Compound & Space group & Theory & Average volume per atom [Å³ per atom] & experiment \\
\hline
VMn2Pd5 & Pbam & DFT-r2SCAN & 14.8 & - \\
Mg-Pd-Pt compound Mg$_{4}$Pd$_{7}$Pt & P$\bar{1}$, #2 & DFT-r2SCAN & 15.5 & - \\
Sr-Ag compound Sr$_{8}$Ag & I4/mmm, #139 & DFT-r2SCAN & 49.4 & - \\
Y-Sn compound Y$_{5}$Sn$_{11}$ & Immm, #71 & DFT-r2SCAN & 26.1 & - \\
Y-Co-Ni compound Y$_{4}$Co$_{3}$Ni & Pmm2, #25 & DFT-r2SCAN & 20.7 & - \\
hafnium nickel phosphide HfNi$_{5}$P$_{4}$ & Immm, #71 & DFT-r2SCAN & 13.4 & - \\
Na3WF8 & C2/c & r²SCAN+U & 12.1 & - \\
zirconium rhodium iridium boride Zr$_{2}$Rh$_{4}$Ir$_{2}$B & I4/mmm, #139 & DFT-r2SCAN & 14.4 & - \\
copper manganese rhodium oxide CuMnRhO$_{6}$ & C2/c, #15 & r²SCAN+U & 10.1 & - \\
La-Ni-Sn compound La$_{3}$Ni$_{2}$Sn$_{4}$ & C2/m, #12 & DFT-r2SCAN & 26.4 & - \\
Fe-Rh-Pd compound Fe$_{3}$Rh$_{2}$Pd & P4/mmm, #123 & DFT-r2SCAN & 13.6 & - \\
Ce$_{3}$Si$_{2}$S$_{8}$I & C2/c, #15 & DFT-r2SCAN & 24.5 & volume 24.08 Å³/atom (diffraction) \\
Na3HoSi2O7 & P6_3/m, #176 & DFT-r2SCAN & 13.4 & volume 13.59 Å³/atom (294 K, diffraction) \\
lithium superoxide (LiO$_{2}$) & Immm, #71 & DFT-r2SCAN & 9.0 & LiO2 (Fm-3m): volume 8.59 Å³/atom (diffraction) \\
Mg-Ag-In compound MgAg$_{4}$In & C2/m, #12 & DFT-r2SCAN & 18.2 & - \\
ytterbium iron phosphide YbFe$_{5}$P$_{3}$ & Pnma, #62 & DFT-r2SCAN & 13.2 & - \\